First-principles data

## P4 Sr1 Zn5 in P-3m1
GGA-PBEsol results
volume: 18.0 Å³ per atom

## thallium arsenic selenide in R3m, +1.5% strain applied along the [1-100] axis
TPSS results
volume: 29.7 Å³ per atom
expt.: unstrained Tl3AsSe3 (R3m): volume = 28.50 Å³/atom (diffraction)

## Nb1 S5 Se3 Sn3 in Cm, P = 1 GPa
PET-MAD-S 1.6 (machine-learned potential) results
volume: 24.3 Å³ per atom

## Cd1 In2 O6 Si1 in R3, +1.5% strain applied along the [0001] axis
r²SCAN results
volume: 11.3 Å³ per atom